Benchmark for C6H4ClNO2 (P1)

Volume. Measurements give 11.08 Å³/atom (90 K, diffraction). Calculations give 11.21 Å³/atom with HSE06+D3(BJ), 10.95 Å³/atom with PET-OMat-S+D3(BJ) (machine-learned potential), 10.85 Å³/atom with r2SCAN+D3(BJ), 10.88 Å³/atom with rVV10, 9.889 Å³/atom with DFT (LDA) and 10.93 Å³/atom with r2SCAN+D4.